Benchmark for Nd4Re2O11 (P42/n)

Volume
- calculated, r²SCAN: 13.37 Å³/atom
- lab: 13.23 Å³/atom (diffraction)